GeSiO4 (space group Pc) by DFT (PBE) → smallest interatomic separation 1.625 Å
Al, film, in (111) orientation,, about 12 Å thick, with titanium in place of the outermost aluminum by DFT (r2SCAN) → magnetization M 0.53 μB/atom
SiC (space group P-6m2), Al substituting for Si (site 1 of 2), 1 in 18 by rev-vdW-DF2 (remark: doubtful) → total spin moment ms of the cell 0.245 Bohr magnetons, largest local spin magnetic moment μ_spin 0.014 Bohr magnetons
rhombohedral perovskite LaAlO3 by BLYP (remark: doubtful: it includes the strain energy of another functional's geometry) → E_f -3.36 eV per atom [expt.: formation enthalpy = -1801.6 kJ/mol (perovskite, 298 K)]
CoCu2 (space group Fm-3m), (311) facet, t_film = 4.9 Å by DFT (PBEsol) → electronic density of states near the Fermi level (within about 0.2 eV) 1.002 states/eV per atom, spin polarization P close to the Fermi level -72.09 %, largest local spin magnetic moment μ_spin 1.804 Bohr magnetons
W2Mo2Se6TeS (space group P3m1) by rVV10 (remark: doubtful: it includes the strain energy of another functional's geometry) → enthalpy of mixing ΔH_mix from the P3m1 end members WMoSe3Te and WMoSe3S 6.310 meV/atom
CrBr3 (space group R-3), sheet, 1 layer by DFT (LDA) → E_vac − E_VBM 6.42 eV
naumannite (Ag2Se), (001) facet, t_film = 11.5 Å by PET-MAD-S 1.6 (machine-learned potential) → surface energy 0.39 J m-2
InAl (space group Pm) by DFT (LDA) (remark: doubtful: it includes the strain energy of another functional's geometry) → E_f 0.13 eV per atom
Heusler MnCo2Si (space group Fm-3m), (110) surface, 5.8 Å film by MACE-MPA-0 (machine-learned potential) → surface energy 1.94 J m-2
Sc2Sb2SeTe5 (space group Cm), Si dopant on a Sc site (next to 1 Sb, 1 Sc and 7 Te), 1 of 6 replaced by DFT (PBEsol) → a-axis length 14.50 Å, cell parameter along the b axis 3.977 Å, length of lattice vector c 9.974 Å, mean dopant-site bond length (CN = 9) 3.256 Å, per-atom volume change ΔV/V0 6.159 %
CuGaAl, (110) film, about 8 Å thick, with Si for the outermost Al by DFT (PBE) → electronic density of states near the Fermi level (within about 0.2 eV) 0.407 states/eV per atom
inverse Heusler Mn2CoAl (space group F-43m), (110) surface, 4.0 Å film by SCAN → magnetization M 2.26 μB/atom
SnSi2Ge3N8 (space group Pm) by DFT (PBEsol) → ρ_calc 4.900 g/cm³, mean nearest-neighbour distance 1.800 Å, a-axis length 7.869 Å, cell parameter along the b axis 3.077 Å, length of lattice vector c 7.983 Å, β angle of the conventional unit cell 117.7 °
TiW2CN2 (space group P-6m2) by DFT (PBEsol) (remark: without LO-TO splitting) → highest optical phonon frequency at Γ 720 1/cm
half-Heusler TiNiSn by DFT (PBEsol) → a-axis length 5.869 Å [expt.: a = 5.937 Å (diffraction)]
Ge3Bi3Sb2AsSe12, sheet by DFT (PBEsol) (remark: doubtful) → WF 4.92 eV
WMo3S8 (space group Pmm2), Sc dopant on a Mo site (site 2 of 3), 1 of 6 replaced by hybrid DFT (HSE06) (remark: doubtful: the moment doesn't fit the electron count, so bands are partly filled on this k-mesh) → total spin moment ms of the cell 2.5 Bohr magnetons, largest local spin magnetic moment μ_spin 0.570 Bohr magnetons
ZrTi3O8 (space group Cmmm), (010) facet, t_film = 10.0 Å by PBE0 → E_vac − E_VBM 8.58 eV
fcc Ti, (110) facet, t_film = 17.2 Å by DFT (PBE) → calculated band gap 0.00 eV [expt.: bulk Ti (P63/mmc): band gap = 0 eV (a metal, no gap)]
Mg4ZnO5 (space group C2/m), (100) facet, t_film = 4.3 Å by DFT (PBEsol) → surface energy 3.07 J m-2
Al2PAs (space group P3m1), neutral Al vacancy (site 5 of 6), 48-atom simulation cell by DFT (PBEsol) (remark: doubtful: the moment doesn't fit the electron count, so bands are partly filled on this k-mesh) → total spin moment ms of the cell 1.222 Bohr magnetons, largest local spin magnetic moment μ_spin 0.139 Bohr magnetons
W2Mo (space group Fmmm) by DFT (PBE) → electronic density of states near the Fermi level (within about 0.2 eV) 0.513 states/eV per atom, average electron speed at the Fermi level 7.445 10⁵ m/s
GaBAsSb (space group R3m), neutral Sb vacancy, 28-atom cell, from the pure elements by DFT (PBE) (remark: doubtful: it includes the strain energy of another functional's geometry) → energy of formation 3.64 eV